Simulation summary

With optB88-vdW, we obtain for Zn<sub>7</sub>Mg<sub>5</sub>Ge<sub>6</sub>O<sub>24</sub> (space group P1) (remark: doubtful: it includes the strain energy of another functional's geometry) an energy of mixing ΔE<sub>mix</sub> (reference states: Zn<sub>2</sub>GeO<sub>4</sub> and Mg<sub>2</sub>GeO<sub>4</sub>, both in space group R-3) of -2.495 meV per atom.

Calculations on a Cu atom occupying a Fe lattice site in B2 FeCo (space group Pm-3m) (substituted fraction x = 1/16) with DFT-r2SCAN yield an electronic DOS in a window of about ±0.4 eV centered on the Fermi energy of 0.329 states/eV per atom, a spin polarisation near the Fermi level of -15.42 %, a net magnetic moment of the simulation cell (spin only) of 72.29 μ_B and a maximum spin magnetic moment on a single atom of 3.067 μ_B.

Calculations on Y substituting for La (9-fold site) in La2Pt2Ge3 (space group P21/m) (1 in 8) with optB86b-vdW (remark: doubtful: it includes the strain energy of another functional's geometry) yield a substitutional energy of 0.48 eV.

Calculations on the (100) surface of BaAgBi (space group P4/nmm) (7.5 Å film) with HISS+SOC yield an ionization energy of 3.55 eV.

Calculations on a Pb atom occupying a Sb lattice site in Zr<sub>5</sub>Sb<sub>3</sub>As (space group P6<sub>3</sub>/mcm) (substituted fraction x = 1/12) with optPBE-vdW (remark: doubtful: it includes the strain energy of another functional's geometry) yield a substitutional energy of 0.77 eV.

With DFT (LDA), we obtain for a S atom occupying a N lattice site in Mn<sub>3</sub>N<sub>2</sub> (manganese(II) nitride) (space group I4/mmm) (substituted fraction x = 1/10) (remark: not the ground state) an electronic DOS in a window of about ±0.4 eV centered on the Fermi energy of 0.926 states/eV per atom, a spin polarisation near the Fermi level of -7.14 %, a net magnetic moment of the simulation cell (spin only) of 24.33 μ_B and a maximum spin magnetic moment on a single atom of 2.468 μ_B.

Calculations on a neutral I-on-Ge antisite defect in CsGeBrI<sub>2</sub> (space group P1) (30-atom host supercell, chemical potentials taken from the elemental phases) with DFT-r2SCAN (remark: doubtful: it includes the strain energy of another functional's geometry) yield a formation energy E<sub>f</sub> of 1.60 eV.

Calculations on ScY<sub>2</sub>La<sub>3</sub>Te<sub>6</sub> (space group P-1) with DFT-r2SCAN yield a unit-cell edge length a of 4.414 angstrom, a length of lattice vector b of 8.948 angstrom and a lattice parameter c of 9.976 angstrom.

With optB88-vdW, we obtain for Nb<sub>2</sub>Zr<sub>3</sub>Ge<sub>3</sub> (space group P6<sub>3</sub>/mcm) an electronic DOS in a window of about ±0.4 eV centered on the Fermi energy of 0.605 states/eV per atom.

Calculations on CdGeTeO<sub>6</sub> (space group P312) with mBEEF (remark: doubtful: it includes the strain energy of another functional's geometry) yield a formation energy of -1.52 eV per atom.

With DFT-r2SCAN, we obtain for CuSr<sub>2</sub>O<sub>2</sub>F<sub>2</sub> (space group Fmmm) a cell volume per atom of 14.3 Å3/atom.

With DFT-PBEsol, we obtain for neutral interstitial B in GaIn<sub>6</sub>Ca (space group P4/mmm) (supercell of 32 atoms) an electronic DOS in a window of about ±0.4 eV centered on the Fermi energy of 0.442 states/eV per atom.

Calculations on SbVO4 (space group I41/a) with DFT-HSE06 yield a cell volume per atom of 12.0 Å3/atom.

With MACE-MPA-0 (machine-learned potential), we obtain for β-cobalt pyrophosphate a cell volume per atom of 11.3 Å3/atom. Experiment gives it a volume of 11.36 Å³/atom (298 K, diffraction).

With DFT-PBEsol, we obtain for a Ge atom occupying an As lattice site (site 2 of 2) in Ga<sub>3</sub>As<sub>2</sub>Sb (space group P31m) (substituted fraction x = 1/12) (remark: doubtful) a substitutional energy of 0.79 eV.

With r2SCAN+D4, we obtain for the Al<sub>4</sub>GaP<sub>4</sub>As (010) surface (space group Cm) (5.8 Å thick layer) a calculated band-gap energy of 0.70 eV.

With N12-SX, we obtain for Au<sub>2</sub>Sc<sub>2</sub>Ba<sub>2</sub>Te<sub>5</sub>Se (space group Pm) (remark: doubtful: it includes the strain energy of another functional's geometry) an energy of mixing ΔE<sub>mix</sub> (reference states: BaScAuTe<sub>3</sub> and BaScAuSe<sub>3</sub>, both in space group P21/m) of 4.264 meV per atom.

Calculations on the PdSrSi (001) surface (space group P2<sub>1</sub>3) (13.0 Å thick layer) with DFT-r2SCAN yield an electronic DOS in a window of about ±0.2 eV centered on the Fermi energy of 0.473 states/eV per atom.

Calculations on the Al<sub>5</sub>Ni<sub>2</sub>CoRu<sub>2</sub> (110) surface (space group P4/mmm) (8.3 Å thick layer) with DFT-HSE06 (remark: doubtful: it includes the strain energy of another functional's geometry) yield a surface energy per unit area of 2.09 J/m2.

With r2SCAN+SOC, we obtain for a Zn atom occupying a Si lattice site (site 2 of 4) in NiPd<sub>3</sub>Si<sub>4</sub> (space group Pm) (substituted fraction x = 1/16) (remark: doubtful: it includes the strain energy of another functional's geometry) a substitutional energy of -0.20 eV.

Calculations on La<sub>2</sub>OSe<sub>2</sub> (space group Cmcm) with DFT-PBEsol yield a median energy of optical excitations of 4.974 eV.

Calculations on Zn substituting for Tl in Tl2CuNiF6 (space group P4/mmm) (1 in 6) with DFT-r2SCAN (remark: not the ground state) yield an electronic DOS in a window of about ±0.4 eV centered on the Fermi energy of 0.083 states/eV per atom, a spin polarisation near the Fermi level of -98.13 %, a net magnetic moment of the simulation cell (spin only) of 8 μ_B and a maximum spin magnetic moment on a single atom of 1.763 μ_B.

Calculations on the Al<sub>4</sub>Cu<sub>2</sub>Ti<sub>3</sub> (001) surface (space group C2/m) (13.5 Å thick layer) with r2SCAN+rVV10 yield an electronic DOS in a window of about ±0.2 eV centered on the Fermi energy of 0.515 states/eV per atom.

Calculations on a Fe atom occupying a Pt lattice site in Ga<sub>8</sub>Pt<sub>6</sub>Ge (space group R-3) (substituted fraction x = 1/12) with DFT (LDA) yield an electronic DOS in a window of about ±0.4 eV centered on the Fermi energy of 0.260 states/eV per atom.